BaSeO₃(010) slab (P2₁/m), 5.6 Å slab | HSE06@PBE | calculated smallest direct gap: 5.822 eV
rock-salt PbSe (Fm-3m), (001) surface, 9.4 Å film | rSCAN | calculated smallest direct gap: 1.036 eV [experiment: bulk PbSe (rocksalt, Fm-3m): smallest direct gap 0.29 eV (300 K, direct)]
GaAl2P3 (P3m1) | HSE06@PBE | calculated smallest direct gap: 2.959 eV
Si(100) slab (C2/m), 10.4 Å thick hydrogen-passivated film | HSE06@PBE | calculated smallest direct gap: 1.786 eV [experiment: bulk Si (Fd-3m): smallest direct gap 3.4 eV (300 K)]
GaAl₂N₃(010) slab (Imm2), 14.1 Å slab | HSE06@PBE | calculated smallest direct gap: 3.830 eV [experiment: GaAl2N3 (alloy, P63mc): band gap 4.87 eV (film, optical transmittance and reflectance)]
GeC (P6₃/mmc) | LDA | calculated smallest direct gap: 0.519 eV
diamond (C), (111) face, 4.1 Å thick hydrogen-passivated film | PBE | calculated smallest direct gap: 3.906 eV [experiment: bulk C (diamond, Fd-3m): smallest direct gap 7.3 eV]
M'-YTaO₄(010) slab (P2/c), 5.4 Å slab | HSE06@PBE | calculated smallest direct gap: 6.643 eV [experiment: bulk YTaO4 (C2/c): band gap 5.0 eV (transmittance)]
HfSSe (Cm), freestanding sheet, 2L | LDA | calculated smallest direct gap: 0.668 eV
HfZrO4 (Pmmn), (100) surface, 3.6 Å film | rev-vdW-DF2 | calculated smallest direct gap: 3.702 eV
Ga2O3, (100) film, about 12 Å thick | HSE06+D3(BJ) | calculated smallest direct gap: 4.051 eV
BaHfTe₃(100) slab (Pnma), 4.0 Å slab | PBE0@PBE | calculated smallest direct gap: 1.897 eV
Ta2Se5 (Pmmn), sheet, 2 layers | HSE06@PBE | calculated smallest direct gap: 1.601 eV
MgO (F-43m), (110) surface, 11.2 Å film | HSE06@PBE | calculated smallest direct gap: 4.810 eV [experiment: bulk MgO (Fm-3m): band gap 7.77 eV (reflectance)]
Sb2Te3 (R-3m), sheet, 2 layers | HSE06 | calculated smallest direct gap: 0.606 eV
GaAlAs2 (P3m1) | HSE06@PBE | calculated smallest direct gap: 1.496 eV
Ga4AlAs5 (I-4), (100) surface, 18.2 Å film | PBE0@PBE | calculated smallest direct gap: 2.086 eV [experiment: Al0.2Ga0.8As (alloy, F-43m): band gap 1.7 eV (film, host layers of quantum well solar cell)]
SrF₂, (110) thin film, roughly 8 angstroms thick | r2SCAN+SOC | calculated smallest direct gap: 6.431 eV
In2O3 (Pbcn), (010) surface, 11.0 Å film | r2SCAN+D3(BJ)-ATM | calculated smallest direct gap: 0.769 eV [experiment: bulk In2O3 (cubic bixbyite, Ia-3): band gap 2.9 eV]
Ga₂AlN₃ (P3m1) | HSE06 | calculated smallest direct gap: 3.412 eV [experiment: Ga2AlN3 (alloy, P63mc): band gap 4.09 eV (film, photoluminescence peak)]
orthorhombic PdS₂ (Pbca), freestanding sheet, 2L | r2SCAN | calculated smallest direct gap: 1.390 eV
24H-CdI₂ (P3m1) | PBE0@PBE | calculated smallest direct gap: 4.046 eV [experiment: CdI2 (P63mc): smallest direct gap 3.8 eV (at an unstated temperature, by optical reflectivity, on a single crystal)]
ordered Cd₀.₆Hg₀.₂Zn₀.₂Te(010) slab (Cm), 6.8 Å slab | HSE06@PBE | calculated smallest direct gap: 2.086 eV
CsCl-type CsI(110) slab, 19.1 Å slab | PBEsol | calculated smallest direct gap: 3.486 eV [experiment: bulk CsI (Pm-3m): band gap 6.2 eV]